Calculated properties

Compound, Symmetry, Case, observed, Theory, Volume [Å³ per atom]
L1₂-ordered AgPt₃, -, -, volume 14.83 Å³/atom (diffraction), PET-OMAD-S (machine-learned potential), 15
NbSn₂S₆, P3̄m1, -, -, rVV10, 22
YScAl₄N₆, Cm, (001) plane strained biaxially by -0.75%, -, r2SCAN meta-GGA, 10
Sn₃PtS₆Se₂, Cm, pressurized to 1 GPa, -, PBE+D3(BJ), 21
SnGeSb₈Te₁₄, P2/m, -, -, DFT-LDA, 31
Pb₂Sn₂Se₃S, I4/mmm, pressurized to 1 GPa, -, PET-MAD-S 1.6 (machine-learned potential), 27
Fe₆PtPd₅, P4/mmm, -0.8% strain applied along the [100] axis, -, MACE-MPA-0 (machine-learned potential), 14
CaSrTi₂O₆, Amm2, -, -, DFT (PBE), 12
ordered Hf₀.₅Zr₀.₅O₂, Pc, -1% strain applied along the [100] axis, -, MACE-MPA-0+D3(BJ) (machine-learned potential), 12
ScY₆Li, P6̄m2, -, -, r2SCAN meta-GGA, 31
Ni₄MnCu₃, I4/mmm, (001) plane strained biaxially by +1.5%, -, DFT (PBE), 12
tetragonal BaTiO₃, P4mm, (100) plane strained biaxially by +1.5%, unstrained BaTiO3 (P4mm): volume 12.86 Å³/atom (diffraction), DFT (PBE), 14
ordered GaP₀.₇₅Sb₀.₂₅, R3m, -, -, r2SCAN meta-GGA, 22
Be7EuAu3, R-3c, -, -, PBE+U, 15
BaSrTi₂O₆, Amm2, -, -, DFT (PBEsol), 12
double perovskite Ba₂NaReO₆, -, -, volume 14.18 Å³/atom (diffraction), SevenNet-0 (machine-learned potential), 15
K2HfMoO6, P4/mmm, -, -, r2SCAN meta-GGA, 13
SnGe2Se2Te, P3m1, +1.5% uniaxial strain along [11-20], -, DFT (PBE), 27
ZrPt, Cmcm, -, ZrPt (Pm-3m): volume 18.13 Å³/atom (diffraction), DFT (PBEsol), 19
Ca₂SiCO₆, R32, -, -, SevenNet-l3i5+D3(BJ) (machine-learned potential), 13
ZrPt₂Se₆, P3̄m1, +2% strain applied along the [11̄00] axis, -, PBE+D3(BJ), 22
Mg₃CdZn₂O₆, Cm, -3% strain applied along the [010] axis, -, MACE-MPA-0 (machine-learned potential), 13
PdTeSe, P3m1, +2% biaxial strain in the (11-20) plane, -, PBE+D3(BJ), 22
ordered NbAs₀.₂₅P₀.₇₅, C2, (001) plane strained biaxially by -1%, -, PET-OMat-S (machine-learned potential), 16